## Mn₂FeIr₂CoGa₂ (P4̄m2)
HSE06 hybrid DFT results
remark: doubtful: the cell's symmetry or starting geometry may have kept it from a lower structure
average DOS within approximately ±0.4 eV of the Fermi level: 0.324 states/eV per atom
electron spin polarization in an energy window around E_F: -13.80 %

## BSe (boron monoselenide), ultrathin sheet, 2L, θ = 180°, Se atop B
HSE06+D3 results
calculated bandgap: 3.24 eV

## GeSSe (C2/m)
r2SCAN+D3(BJ) results
direction-averaged hole mass m_h (harmonic mean): 1.494 m_e

## intermetallic BaMg₂Co (Cmcm)
HSE06 hybrid DFT results
calculated bandgap: 0.00 eV

## 1T-germanium disulfide (P3̄m1)
RPA@r2SCAN results
E_form: -0.39 eV atom⁻¹
observed: GeS2 (P21/c): formation enthalpy = -125 kJ/mol (at 298 K, by fluorine bomb calorimetry)

## nickel tin antimonide Ni₆SnSb (Fm3̄m), superlattice with 1/1 periodicity
GGA-PBEsol results
average DOS within approximately ±0.4 eV of the Fermi level: 0.627 states/eV per atom

## ordered Al₀.₅Ga₀.₅Te (P4/mmm), superlattice with 3/3 periodicity
r2SCAN meta-GGA results
average DOS within approximately ±0.4 eV of the Fermi level: 0.407 states/eV per atom

## vanadium chromium nitride VCrN (P3̄1m), superlattice with 2/2 periodicity
PET-OMat-S (machine-learned potential) results
polycrystalline shear modulus in the Voigt-Reuss-Hill approximation: 122.4 GPa
VRH Young's modulus: 316.8 GPa
C11: 401.1 GPa
C12: 168.4 GPa
C13: 194.8 GPa
C33: 391.5 GPa

## scandium aluminum telluride ScAlTe₃ (Pmm2), superlattice with 2/2 periodicity
MS1 results
E_form: -0.73 eV atom⁻¹

## BaLaCuSe3 (P21/m)
HSE06 hybrid DFT results
mean nearest-neighbor distance d_NN(Se): 2.673 angstrom

## KNaNbCl₂Br₄ (C2/m), superlattice with 2/2 periodicity
PBEsol+DMFT results
largest screened d-shell local moment in the paramagnetic phase: 0.944 μ_B
largest instantaneous d-shell moment m_inst: 1.645 μ_B

## intermetallic Li₂Cd₂Ag (P4/m), superlattice with 1/1 periodicity
PET-MAD-S 1.6 (machine-learned potential) results
mean atomic volume: 17.7 A^3/atom